{"compound": "TaSiC₂", "space_group": "P3m1", "method": "SevenNet-0 (machine-learned potential)", "elastic constant C44 [GPa]": 52.31, "Hill-averaged Poisson ratio": 0.345}
{"compound": "SrZrPd₂Sb₂", "space_group": "R3m", "method": "SevenNet-0 (machine-learned potential)", "elastic constant C44 [GPa]": 18.15, "Hill-averaged Poisson ratio": 0.350}
{"compound": "defect chalcopyrite zinc aluminum selenide", "method": "PET-OMat-S+D3(BJ) (machine-learned potential)", "elastic constant C44 [GPa]": 40.62, "Hill-averaged Poisson ratio": 0.236, "polycrystalline longitudinal elastic wave velocity v_l [km s⁻¹]": 4.322, "polycrystalline shear wave velocity [km s⁻¹]": 2.539, "θ_D from the mean sound velocity [K]": 292.3}
{"compound": "ordered Sc₀.₅In₀.₂₅Al₀.₂₅N", "space_group": "P3m1", "method": "PET-OMAD-S+D3(BJ) (machine-learned potential)", "elastic constant C44 [GPa]": 50.11, "Hill-averaged Poisson ratio": 0.371, "polycrystalline longitudinal elastic wave velocity v_l [km s⁻¹]": 6.707, "polycrystalline shear wave velocity [km s⁻¹]": 3.041, "θ_D from the mean sound velocity [K]": 431.9}
{"compound": "TaCo₂Ag", "space_group": "P4/mmm", "method": "MACE-MPA-0 (machine-learned potential)", "elastic constant C44 [GPa]": 119.8}
{"compound": "ordered PbS₀.₈Se₀.₂", "space_group": "R3̄m", "method": "MACE-MPA-0 (machine-learned potential)", "elastic constant C44 [GPa]": 35.25, "Hill-averaged Poisson ratio": 0.286, "polycrystalline longitudinal elastic wave velocity v_l [km s⁻¹]": 3.297, "polycrystalline shear wave velocity [km s⁻¹]": 1.805, "θ_D from the mean sound velocity [K]": 197.7}
{"compound": "Cd₂AsCl", "space_group": "P3m1", "method": "PET-MAD-S 1.6 (machine-learned potential)", "elastic constant C44 [GPa]": 6.80, "Hill-averaged Poisson ratio": 0.352, "polycrystalline longitudinal elastic wave velocity v_l [km s⁻¹]": 3.092, "polycrystalline shear wave velocity [km s⁻¹]": 1.476, "θ_D from the mean sound velocity [K]": 160.2}
{"compound": "defect chalcopyrite zinc indium selenide", "method": "PET-OMat-S+D3(BJ) (machine-learned potential)", "elastic constant C44 [GPa]": 26.89, "Hill-averaged Poisson ratio": 0.269, "polycrystalline longitudinal elastic wave velocity v_l [km s⁻¹]": 3.303, "polycrystalline shear wave velocity [km s⁻¹]": 1.857, "θ_D from the mean sound velocity [K]": 205.8}
{"compound": "LaPrZn₆Si₄", "space_group": "P6/mmm", "method": "PET-OMat-S (machine-learned potential)", "elastic constant C44 [GPa]": 23.61, "maximum zone-centre phonon frequency ω_max of the modelled cell [cm⁻¹]": 307.6}
{"compound": "ordered W₀.₅Mo₀.₅N", "space_group": "P3m1", "method": "SevenNet-0 (machine-learned potential)", "elastic constant C44 [GPa]": 4.37}
{"compound": "YScN₂", "space_group": "P4/nmm", "method": "PET-MAD-S 1.6+D3(BJ) (machine-learned potential)", "elastic constant C44 [GPa]": 136.6, "Hill-averaged Poisson ratio": 0.166, "polycrystalline longitudinal elastic wave velocity v_l [km s⁻¹]": 8.169, "polycrystalline shear wave velocity [km s⁻¹]": 5.168, "θ_D from the mean sound velocity [K]": 720.5}
{"compound": "Ba₂PtAuAs₂", "space_group": "P6̄m2", "method": "SevenNet-0 (machine-learned potential)", "elastic constant C44 [GPa]": 17.50}
{"compound": "NbVC", "space_group": "P3m1", "method": "PET-OMat-S (machine-learned potential)", "elastic constant C44 [GPa]": 55.69, "Hill-averaged Poisson ratio": 0.338, "polycrystalline longitudinal elastic wave velocity v_l [km s⁻¹]": 6.711, "polycrystalline shear wave velocity [km s⁻¹]": 3.322, "θ_D from the mean sound velocity [K]": 476.8}
{"compound": "tetragonal strontium titanium trioxide", "space_group": "I4/mcm", "method": "DFT-LDA", "elastic constant C44 [GPa]": 81.01, "Hill-averaged Poisson ratio": 0.275, "polycrystalline longitudinal elastic wave velocity v_l [km s⁻¹]": 7.984, "polycrystalline shear wave velocity [km s⁻¹]": 4.449, "θ_D from the mean sound velocity [K]": 653.2, "experiment": "Debye temperature = 515 K (single crystal, calorimetric, relaxation calorimetry); SrTiO3 (Pm-3m): Poisson's ratio = 0.23; SrTiO3 (perovskite, Pm-3m): longitudinal speed of sound = 8.029 km/s (298 K, Hill average of single-crystal elastic constants, ultrasonic pulse), transverse speed of sound = 4.77 km/s (isotropic aggregate value)"}
{"compound": "TaWS3Te", "space_group": "P3m1", "method": "optB88-vdW", "elastic constant C44 [GPa]": 10.75}
{"compound": "In3Ga2As3Sb2", "space_group": "R3m", "method": "DFT (PBE)", "elastic constant C44 [GPa]": 22.08, "Hill-averaged Poisson ratio": 0.272, "H_V (empirical estimate) [GPa]": 3.717, "polycrystalline longitudinal elastic wave velocity v_l [km s⁻¹]": 3.852, "polycrystalline shear wave velocity [km s⁻¹]": 2.156, "θ_D from the mean sound velocity [K]": 230.3}
{"compound": "YSc₂InN₄", "space_group": "R3̄m", "method": "PET-OMat-S (machine-learned potential)", "elastic constant C44 [GPa]": 91.18}
{"compound": "Cd2Zn3S3Te2", "space_group": "R3m", "method": "DFT (PBEsol)", "elastic constant C44 [GPa]": 16.28}
{"compound": "AgInSe₂ (AISe)", "space_group": "P4/nmm", "method": "PET-OMat-S (machine-learned potential)", "elastic constant C44 [GPa]": 7.79}
{"compound": "ordered Na₀.₅Li₀.₅Ta₀.₅Nb₀.₅O₃", "space_group": "R3", "method": "SevenNet-0 (machine-learned potential)", "elastic constant C44 [GPa]": 42.15, "maximum zone-centre phonon frequency ω_max of the modelled cell [cm⁻¹]": 886.8, "ΔE_mix vs. R3 Li₂TaNbO₆ and R3 Na₂TaNbO₆ [meV atom⁻¹]": 14.35, "Hill-averaged Poisson ratio": 0.281, "polycrystalline longitudinal elastic wave velocity v_l [km s⁻¹]": 5.400, "polycrystalline shear wave velocity [km s⁻¹]": 2.982}
{"compound": "ordered Cs₀.₅Rb₀.₅Br", "space_group": "P4/mmm", "method": "r2SCAN meta-GGA", "elastic constant C44 [GPa]": 7.26, "Hill-averaged Poisson ratio": 0.258, "polycrystalline longitudinal elastic wave velocity v_l [km s⁻¹]": 2.627, "polycrystalline shear wave velocity [km s⁻¹]": 1.500, "θ_D from the mean sound velocity [K]": 147.9}
{"compound": "HgZnSe2", "space_group": "P63mc", "method": "DFT (PBEsol)", "elastic constant C44 [GPa]": 17.40, "Hill-averaged Poisson ratio": 0.349, "polycrystalline longitudinal elastic wave velocity v_l [km s⁻¹]": 3.441, "polycrystalline shear wave velocity [km s⁻¹]": 1.657, "θ_D from the mean sound velocity [K]": 188.4}
{"compound": "NiCuAl₃", "space_group": "P3m1", "method": "SevenNet-l3i5 (machine-learned potential)", "elastic constant C44 [GPa]": 40.78, "Hill-averaged Poisson ratio": 0.333, "polycrystalline longitudinal elastic wave velocity v_l [km s⁻¹]": 6.352, "polycrystalline shear wave velocity [km s⁻¹]": 3.181, "θ_D from the mean sound velocity [K]": 437.1}
{"compound": "ordered In₀.₅Ga₀.₅S", "space_group": "R3m", "method": "PET-OMat-S+D3(BJ) (machine-learned potential)", "elastic constant C44 [GPa]": 9.77, "Hill-averaged Poisson ratio": 0.251}